* AuCu3-type In3Sc (space group Pm-3m): PET-OMAD-S (machine-learned potential) (remark: without LO-TO splitting) highest zone-center phonon 185 cm-1
* HfPtSi (space group Pnma): PET-OMAD-S (machine-learned potential) (remark: without LO-TO splitting) highest zone-center phonon 381 cm-1
* Ag2Ga3 (space group P-3m1): DFT (PBEsol) (remark: without LO-TO splitting) highest zone-center phonon 171 cm-1
* B1 lithium chloride, at 6 GPa: DFT (PBEsol) (remark: without LO-TO splitting) highest zone-center phonon 308 cm-1 [measured: LiCl (Fm-3m): highest zone-centre phonon 201 cm⁻¹ (film, far-infrared transmission)]
* γ-copper iodide (space group F-43m): DFT (PBEsol) (remark: without LO-TO splitting) highest zone-center phonon 147 cm-1 [measured: highest zone-centre phonon 133 cm⁻¹ (single crystal, 80 K, Raman)]
* AlWCN (space group P3m1): DFT (PBEsol) (remark: without LO-TO splitting) highest zone-center phonon 760 cm-1
* marcasite FeTe2 (space group Pnnm): DFT (PBEsol) (remark: without LO-TO splitting) highest zone-center phonon 278 cm-1
* AlBP2 (space group R3m), +1.6% uniaxial strain along [0001]: PET-MAD-S 1.6 (machine-learned potential) (remark: without LO-TO splitting) highest zone-center phonon 691 cm-1